According to r2SCAN, the (10-10) surface of Pd6InBi2 [P-62m] (13.0 Å film) has a mean nearest-neighbour (NN) spacing of 2.714 Å, an extent of the slab's atomic coordinates along the surface normal of 11.10 Å and a shortest interatomic contact of 2.677 Å.
According to LDA, the (001) surface of RuBiO4 [P21/c] (3.7 Å film) has a theoretical electronic band gap of 0.00 eV.
At the r2SCAN level, orthorhombic Nb-Co-Al compound NbCo6Al5(010) surface [Cmmm] (6.1-Å-thick slab) (remark: doubtful) shows a net magnetic moment μ of 0.34 μ_B/atom.
At the HSE06 level, monoclinic Ti6CN3(100) surface [P21/m] (8.0-Å-thick slab) shows a DOS near EF (about ±0.2 eV) of 0.324 states/eV per atom.
At the DSH level, the neutral As vacancy (site 1 of 3) in trigonal AlGa5P3As3 [P3m1] (calculated in a cell of 36 atoms) (remark: doubtful) shows a theoretical max. energy gap near EF of 0.760 eV and a total spin moment ms of the cell of 1 μ_B.
According to GAM, Ge substituting for Sb (site 5 of 5) in In2Al6As3Sb5 [R3m] (1 in 15) (remark: doubtful: it includes the strain energy of another functional's geometry) has a substitutional energy of 0.88 eV.
At the TM level, triclinic ordered Mg2Zr0.5Ti0.5O4 [P-1] (remark: doubtful) shows a CBM effective mass of 3.17 m₀.
At the HSE06 level, orthorhombic Cr3CAs [Cmcm] (remark: not the ground state) shows a DOS near EF (about ±0.2 eV) of 0.336 states/eV per atom, a degree of spin polarisation around EF of -3.73 % and a largest local spin magnetic moment μ_spin of 2.674 μ_B.
According to PBEsol, the (110) surface of PtCu [Pmc21] (7.9 Å film) has a WF of 5.10 eV.
According to PET-OMat-S (machine-learned potential), ZnWO4 [I41/a] has a volume per atom of 11.7 Å3/atom. As measured, ZnWO4 (P2/c) has a volume of 11.07 Å³/atom (293 K, diffraction).
At the HSE06 level, orthorhombic CaHOF [Pmn21] shows an a-axis length of 3.546 Å, a b lattice parameter of 5.608 Å, a lattice parameter c of 4.947 Å, a ρ of 2.569 g/cm3, a mean nearest-neighbour (NN) spacing of 1.536 Å and a shortest interatomic contact of 0.967 Å.
According to HSE03, omega-titanium has a DOS near EF (about ±0.4 eV) of 0.754 states/eV per atom.
According to PBEsol, Ga at the Si position in β-magnesium orthosilicate (1 in every 4 substituted) has a total spin moment ms of the cell of 1 μ_B and a largest local spin magnetic moment μ_spin of 0.319 μ_B.
According to GW (G0W0 from PBE), orthorhombic ordered In0.25Al0.75As [Pmm2] has a theoretical electronic band gap of 1.84 eV.
According to PBEsol+D3(BJ), the (11-20) surface plane of trigonal RbPbTlBr6 (rubidium lead thallium bromide) [P312] (3.8-Å-thick slab) has an ionization potential (IP) of 6.47 eV.
According to r2SCAN+SOC, hexagonal La-Rh-Pt-Sn compound La3RhPt2Sn3(10-10) surface [P-62m] (13.1-Å-thick slab) has a WF of 2.74 eV.
According to MACE-MPA-0+D3(BJ) (machine-learned potential), orthorhombic ordered K0.5Li0.5CuCl2 [I222] has a bulk modulus B of 16 GPa.
At the SCAN+rVV10 level, the neutral Hf vacancy (next to 2 C and 1 N) in monoclinic Hf8C3N2 [C2/m] (calculated in a cell of 26 atoms) shows a DOS near EF (about ±0.4 eV) of 0.367 states/eV per atom.
According to r2SCAN, P at the Te position (site 4 of 4) in a sheet of ordered Zr0.5Ti0.5SeTe (1 in every 12 substituted) has a substitutional energy of 0.87 eV.
According to MS0, Pd at the Si position (site 6 of 8) in 24R-silicon carbide (12.5% Pd doping) (remark: doubtful) has a total spin moment ms of the cell of 0.422 μ_B and a largest local spin magnetic moment μ_spin of 0.137 μ_B.
According to HSE06, Sc3S4 [P-1] has a DOS near EF (about ±0.4 eV) of 0.242 states/eV per atom.
According to HSE12s, the (100) surface plane of tetragonal Al2MoO6 (aluminum molybdenum oxide) [P42/mnm] (6.7-Å-thick slab) has a theoretical direct band gap of 2.146 eV.
According to r2SCAN, Zn at the Ga position in trigonal Al5GaAs2Sb4 [P3m1] (1 in every 4 substituted) has an a-axis length of 4.223 Å, a lattice parameter c of 21.00 Å, a mean dopant–neighbour distance over the 4 closest atoms of 2.599 Å and a volume change per atom of -0.296 %.
According to HSE06, rhombohedral Ir-Ni compound IrNi(10-10) surface [R-3m] (4.6-Å-thick slab) has a DOS near EF (about ±0.2 eV) of 0.805 states/eV per atom.